First-principles data

In2Ga4ScAlSe12 (space group P1), +1.5% (010) biaxial strain by RPBE (remark: doubtful: it includes the strain energy of another functional's geometry) → strain energy per atom -4.119 meV atom⁻¹
6H-carborundum (space group P6_3mc), under uniaxial strain of +0.5% in the [11-20] direction by MEAM (force field) → atomic volume 10.4 Å^3/atom [measured: unstrained SiC (6-layer polytype, P63mc): volume 10.36 Å³/atom (diffraction)]
AgRu3 (space group Pm-3m) by DFT-LDA → magnetic moment per atom 0.00 μB per atom
ScYSi2O7 (space group C2) by PBE0 → computed lowest direct bandgap 7.572 eV
zinc-blende ZnTe by bond-order (force field) → atomic volume 27.4 Å^3/atom [measured: volume 28.22 Å³/atom (diffraction)]
La2MnAlO6 (space group P4/mmm) by HSEsol → maximum local spin moment 3.354 μ_B
ordered In0.5Ga0.25Al0.25Sb (space group Fmm2) by DFT (PBE) → formation energy from the elements -0.13 eV atom⁻¹
WV2S6, sheet, in the WMo2S6 lattice by revPBE → computed VBM–CBM gap 0.00 eV
ordered Ta0.5Nb0.5As0.5P0.5 (space group Imm2), +0.75% (001) biaxial strain by r2SCAN meta-GGA → atomic volume 16.8 Å^3/atom
Ti2NbVO8 (space group Cmm2), at p = 6 GPa by DFT (PBEsol) → maximum first-shell Nb–neighbour separation r_max 1.985 Å, dilatation ΔV/V -2.483 %
AuAgGa4 (space group Pmn2_1) by PET-OMAD-S (machine-learned potential) (remark: doubtful: it relaxed to a cell whose proportions differ from the given one's by over 8%) → atomic volume 17.4 Å^3/atom
Sr2TiFeO6 (space group Fm-3m), in the Sr2HfFeO6 lattice by r2SCAN meta-GGA (remark: doubtful) → magnetic moment per atom 0.40 μB per atom
ordered ZnS0.25Se0.375Te0.375 (space group Pm), -3% (001) biaxial strain by GLLB-SC → electron band mass 0.13 m_0
MnSnO3 (space group R3c) by r2SCAN+rVV10 (remark: doubtful: it includes the strain energy of another functional's geometry) → formation energy from the elements -1.94 eV atom⁻¹
PdNi3In2 (space group P-6m2) by DFT (PBEsol) → cell parameter a 5.040 Å, c 4.307 Å, D_calc 8.975 g/cm3, average nearest-neighbor distance ⟨dNN⟩ 2.531 Å
Sn6C5Ge (space group P3m1) by DFT-LDA → atomic volume 17.4 Å^3/atom
TiGeO4 (space group F-43m), at p = 1.5 GPa by r2SCAN meta-GGA → atomic volume 22.3 Å^3/atom
Si3GeN4SeO (space group P1) by r2SCAN meta-GGA → electron band mass 0.71 m_0
HfSe2 (hafnium(IV) selenide), sheet, +0.5% in-plane biaxial strain by BLYP → ionization energy 6.15 eV
Bi3N5 (space group Imm2) by PET-OMat-S (machine-learned potential) → arithmetic mean of the Voigt and Reuss shear moduli 27.37 GPa, modulus of elasticity (Hill average) 74.74 GPa, ν (Hill average) 0.366, vL (polycrystal) 3.727 km s⁻¹, shear sound speed (polycrystalline) 1.715 km s⁻¹, Debye temperature (elastic) 230.5 K
LiIO3 (lithium iodate) (space group P6_3), -2% (0001) biaxial strain by DFT (PBE) → cell parameter a 5.412 Å, c 5.302 Å, D_calc 4.490 g/cm3, average nearest-neighbor distance ⟨dNN⟩ 1.885 Å, distance from iodine to the closest atom in its first coordination shell 1.836 Å, maximum first-shell I–neighbour separation r_max 1.836 Å [measured: unstrained LiIO3 (P63): density 4.502 g/cm³ (305 K); unstrained LiIO3 (α, P63): a = 5.481, c = 5.171 Å (single crystal)]
PtGe2 (platinum digermanide) (space group Pnnm), +4.5% [010]/[100] shear strain by DFT (PBE) → average nearest-neighbor distance ⟨dNN⟩ 2.523 Å, distance from germanium to the closest atom in its first coordination shell 2.505 Å, maximum first-shell Ge–neighbour separation r_max 2.588 Å
tetragonal SrTiO3 (space group I4/mcm) by PET-OMat-S (machine-learned potential) → lowest zone-center optical phonon frequency (negative if imaginary) -137.6 cm^-1
Y2ScInN4 (space group R3m), +2.4% biaxial strain in the (11-20) plane by PET-MAD-S 1.6+D3(BJ) (machine-learned potential) → strain energy per atom 17.09 meV atom⁻¹, mean biaxial stress (tension positive) 8.367 GPa